DFT results

Crystal	Space group	System	measured	Theory	Result
Na2H3CO4F	P21/m	-1% biaxial strain in the (010) plane	-	r2SCAN	E<sub>strain</sub> 0.953 meV/atom; average in-plane normal stress (+ tensile, − compressive) -1.244 GPa
rhombohedral BaPbF<sub>2</sub>Cl<sub>2</sub>	R-3m, No. 166	-	-	PET-MAD-S 1.6 (machine-learned potential)	E<sub>form</sub> -2.56 eV/atom
hexagonal Ca<sub>3</sub>Ag<sub>3</sub>SbPAs	P-6, No. 174	-	-	MACE-MPA-0 (machine-learned potential)	volume per atom 22.5 Å³/atom
trigonal Cd<sub>6</sub>S<sub>5</sub>Se	P3m1, No. 156	-	-	B3LYP	calculated lowest direct band-gap energy E<sub>dir</sub> 2.130 eV
wurtzite AlAs	P63mc	-	AlAs (F-43m): smallest direct gap 3.13 eV (Γ point)	GW (G0W0@LDA)	calculated lowest direct band-gap energy E<sub>dir</sub> 2.231 eV
hexagonal ZrNiSn	P-62m, No. 189	-	ZrNiSn (F-43m): Debye temperature 398 K (from elastic constants, speeds of sound); ZrNiSn (half-Heusler, F-43m): Poisson's ratio 0.262 (polycrystal, RUS)	SevenNet-0 (machine-learned potential)	single-crystal elastic constant C44 30.49 GPa; ν (Hill average) 0.407; aggregate compressional wave velocity V<sub>P</sub> 4.368 km/s; speed of sound (shear waves, polycrystal) 1.726 km/s; Debye temperature from elastic constants 221.9 K
SiS2	P6222	-	SiS2 (I-42d): volume 21.34 Å³/atom (diffraction)	LDA	volume per atom 25.4 Å³/atom
LiF	Fm-3m	+1% biaxial strain in the (001) plane	unstrained LiF (Fm-3m): band gap 13.7 eV (single crystal, optical absorption)	r2SCAN	calculated band gap E<sub>g</sub> 9.88 eV